Compound; Space group; Theory; Remark; Result; expt.
LaOBr; P4/nmm, No. 129; hybrid DFT (HSE06); -; "lattice constant a 4.076 Å; lattice constant c 8.516 Å"; a = 4.159 Å (PbFCl type)
TbScO3; Pnma; DFT-PBE; -; "lattice constant a 5.753 Å; lattice constant b 7.988 Å; lattice constant c 5.468 Å"; a = 5.73, b = 7.916, c = 5.464 Å (orthorhombic perovskite, Pnma setting, powder X-ray diffraction, on the paper's own axes)
InMnNi2; Fm-3m, No. 225; vdW-DF-cx; -; lattice constant a 5.978 Å; a = 6.071 Å (L2_1, X-ray diffraction)
NbSe3; P2_1/m, No. 11; SCAN; -; "lattice constant a 10.259 Å; lattice constant b 3.499 Å; lattice constant c 15.772 Å; cell angle β 109.38 degrees"; -
Ta2K3AsSe11; Cc, No. 9; rVV10; -; "lattice constant a 15.102 Å; lattice constant b 12.999 Å; lattice constant c 10.001 Å; cell angle β 100.67 degrees"; -
MAX-phase GaTi2N; -; optB86b-vdW; -; "lattice constant a 2.996 Å; lattice constant c 13.238 Å"; a = 3.004 Å (hexagonal)
L12 SnPd3; Pm-3m, No. 221; DFT (r2SCAN); -; lattice constant a 4.004 Å; a = 3.97 Å (cubic (fcc))
Mn2Ta; P6_3/mmc, No. 194; DFT (r2SCAN); -; "lattice constant a 4.972 Å; lattice constant c 7.988 Å"; a = 4.87, c = 7.95 Å (C14)
vaesite (NiS2); -; B3LYP; -; lattice constant a 5.853 Å; a = 5.68 Å (cubic)
alpha-CaB4O7; -; BLYP; -; "lattice constant a 8.022 Å; lattice constant b 9.990 Å; lattice constant c 14.695 Å; cell angle β 120.37 degrees"; -
Mn2BaAs2; I4/mmm, No. 139; DFT-PBEsol; -; "lattice constant a 4.005 Å; lattice constant c 13.018 Å"; a = 4.169, c = 13.473 Å (tetragonal ThCr2Si2-type, single crystal, 293 K, single-crystal x-ray diffraction)
Ca2N; R-3m, No. 166; OFR2; -; "lattice constant a 3.571 Å; lattice constant c 19.045 Å"; a = 3.638 Å (anti-CdCl2 type)
AlB2-type ZrB2; -; r2SCAN+rVV10; -; "lattice constant a 3.164 Å; lattice constant c 3.544 Å"; a = 3.17, c = 3.532 Å (polycrystal, X-ray diffraction)
AgPd(IO3)3; P-1; revPBE; it relaxed far from the starting structure; "lattice constant a 7.852 Å; lattice constant b 9.373 Å; lattice constant c 8.723 Å; cell angle α 63.92 degrees; cell angle β 80.19 degrees; cell angle γ 87.86 degrees"; -
ErSi; Cmcm, No. 63; rev-vdW-DF2; -; "lattice constant a 4.208 Å; lattice constant b 10.383 Å; lattice constant c 3.788 Å"; a = 4.19, b = 10.35, c = 3.78 Å (diffraction, on the paper's own axes)
low-temperature argyrodite SnAg8Se6; -; vdW-DF3-opt2; it relaxed far from the starting structure; "lattice constant a 8.041 Å; lattice constant b 7.762 Å; lattice constant c 10.951 Å"; a = 11.07 Å (β', 298 K, on the paper's own axes)